Simulation summary

Compound & Space group & Case & Method & Remark & Result & observed \\
\hline
intermetallic MnCo$_{2}$Sn & Fm-3m & applied [110]–[001] shear of +1.12% & r2SCAN+rVV10 & - & electronic DOS in a window of about ±0.2 eV centered on the Fermi energy 0.410 states/eV per atom; average band velocity magnitude at E$_{F}$ 5.017 10⁵ m/s; electron spin polarization in an energy window around E$_{F}$ 24.67 %; maximum spin magnetic moment on a single atom 3.437 μ_B; strain energy 0.633 meV per atom; shear stress component 1.417 GPa & unstrained MnCo2Sn (L2_1, Fm-3m): ordered moment = 3.6 μB (for Mn) \\
hafnium arsenide (Hf$_{3}$As$_{4}$) & I-43d & - & DFT (PBEsol) & - & Poisson's ratio (Hill) 0.266; aggregate compressional wave velocity V$_{P}$ 4.586 km/s; transverse elastic wave velocity in the polycrystal 2.588 km/s; θ$_{D}$ from elastic constants 324.1 K & - \\
intermetallic MnIn & P6/mmm & +1% uniaxial deformation along [11-20] & MS1 & - & magnetic moment per atom 1.84 μB/atom & - \\
intermetallic MnRu$_{4}$Ga$_{3}$ & R-3m & with the lattice vectors of MnCo$_{4}$Ga$_{3}$ & DFT (r2SCAN) & - & average distance from each atom to its closest neighbor 2.455 Å; average distance from the Ru site to the atoms in its nearest-neighbour shell 2.579 Å & - \\
intermetallic VCo & Pm-3m & - & HSEsol & without LO-TO splitting & highest-frequency Γ mode without LO–TO splitting 263 cm-1 & - \\
CrB-type nickel monoboride & - & - & DFT (r2SCAN) & - & average volume per atom 7.9 Å³/atom & volume = 8.02 Å³/atom (diffraction) \\
β-Sn3N4 & P63/m & - & PET-MAD-S 1.6 (machine-learned potential) & - & E$_{form}$ 0.20 eV atom⁻¹ & - \\
GaAlB$_{2}$N$_{4}$ & Amm2 & - & TASK & doubtful & electron band mass 0.47 m0 & - \\